First-principles data

PdPb2 (space group I4/mcm), (101) surface, 8.9 Å film | DFT (PBEsol) | surface energy γ: 0.66 J/m2
ordered NiGe0.5Si0.5 (space group Pmc21) | PET-OMat-S (machine-learned potential) (remark: without LO-TO splitting) | ω_max(Γ): 362 cm-1
CaPbHfTiO6 (space group I-4) | DFT (PBE) (remark: doubtful) | direction-averaged hole mass mh (harmonic mean): 1.505 mₑ
MgIr2Si (space group Fm-3m), neutral Ir-on-Mg antisite, 32-atom cell, from the pure elements | PET-OMAD-S (machine-learned potential) | E_f: 2.66 eV
AuCuSn2 (space group P-3m1), (10-10) facet, 3.7 Å film | DFT (PBEsol) | mean nearest-neighbor separation: 2.612 Å | z_max − z_min of the slab's atomic positions: 1.881 Å | shortest interatomic distance: 2.608 Å
Ge2SSe (space group P21/m), sheet, 2 layers | DFT (LDA) | ionization potential (IP): 4.56 eV [experimental value: Ge2SSe (alloy, Pnma): ionisation energy 5.6 eV (XPS)]
Ba2SnPbO6 (space group I4/m), (100) surface, 11.8 Å film | SCAN (remark: doubtful: it includes the strain energy of another functional's geometry) | surface energy γ: 1.14 J/m2
La3YO4I4 (space group I4mm) | HSE03 (remark: doubtful: it includes the strain energy of another functional's geometry) | formation energy referenced to the P4/nmm phases of LaOI and YOI: 9.106 meV/atom
MoSSe (space group P-3m1), isolated sheet, 2 layers | DFT (LDA) | ionization potential (IP): 6.03 eV
ordered In0.5Al0.5N (space group R3m), substitutional C on the N site (next to 1 Al and 3 In), 1 in 14 | DFT (r2SCAN) | substitution energy E_sub: 3.84 eV
Li2H2SeO5 (space group P21), N substituting for O (site 3 of 5), 5% N | SCAN | net spin magnetic moment per cell: 1 μ_B | highest spin magnetic moment among all atomic sites: 0.596 μ_B
BaSeS3 (space group P21/m), (1 0 0) facet, 10.9 Å film | DFT (PBEsol) | mean nearest-neighbor separation: 2.395 Å | z_max − z_min of the slab's atomic positions: 9.018 Å | shortest interatomic distance: 2.176 Å
Heusler VMn2Al (space group Fm-3m), (110) surface, 8.1 Å film | DFT (PBEsol) (remark: doubtful) | density of states N(E) averaged over approximately EF ± 0.2 eV: 0.901 states/eV per atom | degree of spin polarisation around EF: -35.14 % | highest spin magnetic moment among all atomic sites: 2.319 μ_B
ZrTiC2 (space group R-3m), (11-20) surface, 9.6 Å film | DFT (r2SCAN) (remark: doubtful: it includes the strain energy of another functional's geometry) | surface energy γ: 3.48 J/m2
LaMn2Si2 (space group I4/mmm) | DFT (PBEsol) | a: 3.966 Å | c-axis lattice parameter: 10.51 Å | mass per unit volume: 6.128 g/cm^3 | mean nearest-neighbor separation: 2.509 Å | shortest interatomic distance: 2.358 Å [experimental value: a = 4.116, c = 10.615 Å (295 K, powder X-ray diffraction)]
GaAs (space group P3m1), neutral Cu interstitial defect, 36-atom cell | DFT (PBE) | largest host-atom relaxation distance: 0.090 Å